Relaxed structures from a DFT study of Be on B's site in BN (P63/mmc)

They can include metastable forms and reference structures, such as a clean host or a free molecule. Learned potentials proposed many of the starting structures, and made any amorphous part.

A periodic cell (B47BeN48, charge +1, net moment 2 μB), relaxed in HSE06:
96
Lattice="3.7508 -6.4965 6.5286 -7.5016 0 6.5286 -5.001 -8.662 0" pbc="T T T"
B -3.719 -9.428 1.635
N -6.342 -7.983 1.636
N -3.661 -7.993 1.636
Be -5.009 -7.201 1.639
B -2.447 -7.222 1.633
N -2.498 -5.778 1.633
N -5.008 -5.675 1.634
B -1.249 -5.055 1.632
B -3.759 -5.023 1.632
N -3.747 -3.589 1.631
N -1.251 -3.61 1.633
B -2.504 -2.891 1.632
B 0.001 -2.894 1.634
N -2.516 -1.457 1.633
N -0.001 -1.447 1.635
B -1.281 -0.746 1.634
B -3.751 -12.269 4.913
N -5.001 -11.547 4.902
N -2.5 -11.547 4.914
B -7.5 -10.104 4.892
B -5.001 -10.104 4.892
B -2.501 -10.104 4.902
N -8.751 -9.382 4.894
N -6.251 -9.382 4.883
N -3.75 -9.382 4.885
N -1.25 -9.382 4.9
B -8.751 -7.937 4.893
B -6.252 -7.938 4.871
B -3.75 -7.939 4.874
B -1.25 -7.938 4.895
N -7.501 -7.216 4.876
N -5.001 -7.216 4.854
N -2.5 -7.216 4.88
N 0.001 -7.216 4.904
B -7.502 -5.772 4.878
B -5.001 -5.772 4.861
B -2.5 -5.772 4.883
B 0 -5.773 4.905
N -6.251 -5.051 4.872
N -3.75 -5.051 4.874
N -1.25 -5.051 4.897
N 1.25 -5.051 4.917
B -6.253 -3.607 4.882
B -3.75 -3.608 4.884
B -1.25 -3.607 4.899
N -5 -2.886 4.884
N -2.5 -2.885 4.894
B -5.001 -1.443 4.895
B -3.802 -13.71 8.163
N -6.259 -12.268 8.163
N -3.763 -12.266 8.162
B -7.506 -11.553 8.162
B -5.007 -11.545 8.161
B -2.509 -11.513 8.161
N -9.984 -10.134 8.162
N -7.498 -10.109 8.16
N -5.005 -10.101 8.158
N -2.518 -10.076 8.158
B -8.736 -9.392 8.16
B -6.248 -9.381 8.158
B -3.765 -9.366 8.157
B -1.257 -9.373 8.159
N -8.717 -7.944 8.159
N -6.241 -7.94 8.156
N -3.759 -7.929 8.157
N -1.26 -7.932 8.16
B -7.477 -7.218 8.159
B -5.001 -7.211 8.158
B -2.513 -7.21 8.16
B -0.017 -7.215 8.162
N -7.502 -5.776 8.16
N -5.007 -5.771 8.161
N -2.516 -5.774 8.165
N -0.038 -5.771 8.163
B -6.252 -5.055 8.161
B -3.758 -5.056 8.163
B -1.278 -5.046 8.164
N -6.253 -3.613 8.163
N -3.751 -3.619 8.164
B -4.994 -2.909 8.163
B -7.501 -14.435 11.445
N -6.251 -13.713 11.437
B -6.25 -12.268 11.432
N -7.501 -11.547 11.44
N -5.001 -11.547 11.421
B -7.501 -10.104 11.433
B -5.001 -10.104 11.422
N -6.251 -9.382 11.43
N -3.751 -9.382 11.422
B -6.251 -7.938 11.433
B -3.752 -7.94 11.432
N -5 -7.216 11.442
N -2.5 -7.217 11.436
B -5.001 -5.774 11.45
N -8.751 -13.713 11.463
B -8.752 -12.269 11.454
